Calculated properties

SevenNet-0 (machine-learned potential) run on CdMnSSe in #160 finished: heat of formation = -0.45 eV atom⁻¹
DFT-PBE run on InGaAl2O6 in #146, +1.6% equibiaxial strain in (0001) finished: strain-induced change in total energy = 6.643 meV/atom, average of the two in-plane principal stresses (tension taken as positive) = 6.756 GPa
DFT-PBEsol run on Cd2HgS2Se in Imm2 finished: atomic volume = 26.1 Å³/atom
MACE-MPA-0 (machine-learned potential) run on manganese diselenide in #205 finished: atomic volume = 18.9 Å³/atom
WC run on Ag2Cu3InSn2 in Pm finished: density of states within about 0.2 eV of the Fermi energy = 0.330 states/eV per atom
PET-OMat-S (machine-learned potential) run on molybdenum disulphide, ultrathin sheet, -2.4% equibiaxial in-plane strain finished: min. optical phonon freq. at Γ (imag. as negative) = 284.1 cm^-1
PET-OMat-S (machine-learned potential) run on In2B2SbAs2P in #25 finished: min. optical phonon freq. at Γ (imag. as negative) = 46.20 cm^-1
DFT (LDA) run on Ge5Si9 in R3m, -1.5% uniaxial strain along [0001] finished: atomic volume = 20.5 Å³/atom
DFT-PBE run on CsLiNb2O6 in #155 (remark: doubtful: it includes the strain energy of another functional's geometry) finished: heat of formation = -2.25 eV atom⁻¹
DFT-PBE run on rock-salt TaC in Fm-3m finished: a-axis length = 4.479 Å, mass per unit volume = 14.27 g/cm3, ⟨d_NN⟩ = 2.239 Å, distance from carbon to the closest atom in its first coordination shell = 2.239 Å, longest C–X distance (X = first-shell neighbor) = 2.239 Å [experimental value: a = 4.456 Å, density = 14.5 g/cm³ (cubic, 293 K)]
DFT-PBEsol run on rock-salt barium sulfide, ε_[001] = -1%, uniaxial (remark: without LO-TO splitting) finished: maximum zone-center phonon frequency (no LO-TO splitting) = 161 cm^-1 [experimental value: unstrained BaS (Fm-3m): highest zone-centre phonon = 150 cm⁻¹ (infrared reflection TO mode)]
DFT-PBE run on MgSn2O3, ultrathin sheet, uniaxial ε = +1% along the shortest lattice translation finished: CBM effective mass = 0.89 m₀
HSE06@PBE run on calcite-type zinc carbonate, -2% equibiaxial strain in (10-10) finished: calculated direct gap E_g,dir = 6.732 eV
PBE+D3(BJ) run on beta-lithium aluminide, ε_[001] = +1%, uniaxial finished: min. optical phonon freq. at Γ (imag. as negative) = 291.1 cm^-1
DFT-r2SCAN run on ZrPtS2Se2, ultrathin sheet, uniaxial ε = +1.5% along the shortest lattice translation finished: lateral strain ε_lat (in-plane) = -0.386 %
DFT-PBE run on Li6O2ClBr in #123, ε_[001] = +2.4%, uniaxial finished: strain-induced change in total energy = 1.275 meV/atom, σ (uniaxial, tension positive) = 1.527 GPa